Calculated properties

With r2SCAN, we obtain for Li2GdScNb20O32 [P1, No. 1] (remark: the magnetic order is undecided) a total magnetic moment per atom of 0.12 μB per atom. Calculations on KAg3Se2 [Fd-3m, No. 227] with r2SCAN yield a formation energy of -0.49 eV/atom. Calculations on Sc2HfIr2Au2 [I4/mmm, No. 139] with r2SCAN yield a bulk modulus B0 of 170 GPa. Calculations on Ni4BP7 [R3, No. 146] with LDA yield a ρ of 5.15 g/cm^3, an E_compound − E_competing phases of 224 meV atom⁻¹ and a density of states at the Fermi energy of 0.13 per eV per atom. Calculations on GdLu2H3O3 [Imm2, No. 44] with HSE06 yield a calculated smallest direct gap of 4.91 eV and a calculated band gap in the presence of spin-orbit coupling of 4.79 eV. Calculations on RaAc7Sb5Te2Se(0 0 1) surface [P4/mmm, No. 123] with r2SCAN+rVV10 yield a surface energy of 0.44 J/m². With r2SCAN, we obtain for the (201) surface of RhPO4 [Pnma] a surface energy of 1.45 J/m². Calculations on SnIrBr5 [P212121] (no spin) with r2SCAN yield a calculated smallest direct gap of 2.05 eV. With r2SCAN, we obtain for CsMgP [P4/nmm, No. 129] a G-modulus of 18 GPa and a Young's modulus (Y) of 43 GPa. With r2SCAN+U+rVV10, we obtain for TiGe2F8 [C2/c, No. 15] a V/N of 14.1 Å³ per atom. With r2SCAN, we obtain for Sr2CaB2N4 [R-3m, No. 166] a formation energy of -1.32 eV/atom. Calculations on NbGaGe [Cmcm, No. 63] with r2SCAN yield a ρ of 8.00 g/cm^3, an E_compound − E_competing phases of 13 meV atom⁻¹, a cohesive energy of 4.74 eV/atom and a density of states at the Fermi energy of 0.24 per eV per atom. Calculations on RbF·H2O [Cm, No. 8] with r2SCAN+rVV10 yield a ρ of 2.89 g/cm^3, an E_compound − E_competing phases of 16 meV atom⁻¹ and a cohesive energy of 3.67 eV/atom. Calculations on ordered Sr0.25Ca0.75Lu2O4 [Pmc2_1, No. 26] with an estimate of Ce³⁺'s light (r2SCAN+U ΔSCF and a learned potential's force constants) yield an estimated Ce³⁺ Stokes shift of 0.46 eV and an estimated PL linewidth of each Ce(III) doublet component at T = 300 K of 266 meV. Calculations on Li2Ba4OF8 [P4/mmm, No. 123] with r2SCAN yield a formation energy of -3.67 eV/atom. Calculations on Sr10V6O25 [P-6, No. 174] with r2SCAN+rVV10 yield a V/N of 15.7 Å³ per atom. Calculations on interstitial H in BeSi3As2 [I-4m2] with r2SCAN, against HSE06's band edges yield a depth of the donor charge transition level from the CBM of 0.37 eV, an acceptor charge transition level referenced to the VBM of 0.74 eV, a deepest defect transition level, from the nearer of the VBM and CBM of 0.37 eV and a formation energy of interstitial H⁺ with the Fermi level at the valence band maximum of 1.23 eV. Calculations on the (100) surface of Ti2Fe4GeSi [P4/mmm] (no spin) with PBEsol (remark: may be polar) yield a surface energy of 2.80 J/m². With r2SCAN+rVV10, we obtain for Be3ReO3N2H [Pm, No. 6] a bulk modulus B0 of 198 GPa. Experimentally, PbV2O6 (Pnma) has a band gap of 2.6 eV. With r2SCAN, we obtain for PbV2O6 [C2/c, No. 15] a calculated smallest direct gap of 2.25 eV. Calculations on Co2Pt3Cd [P4/mmm, No. 123] with r2SCAN (remark: the magnetic order is undecided) yield a maximum local magnetic moment of 2.24 μ_B, a volume magnetization μ0M of 0.00 T, an absolute value of the spin polarization at EF of 0.00 % and an energy of the lowest non-ferromagnetic order relative to the ferromagnetic state of -4 meV per magnetic atom. Calculations on NbNi4IrCuTe2 [I-4m2, No. 119] with r2SCAN yield a bulk modulus B0 of 119 GPa. Calculations on YCuTe2(11-20) surface [P3m1, No. 156] with r2SCAN+rVV10 yield a surface energy of 0.68 J/m². With r2SCAN, we obtain for ScNb2C3 [P-3m1, No. 164] a bulk modulus B0 of 258 GPa.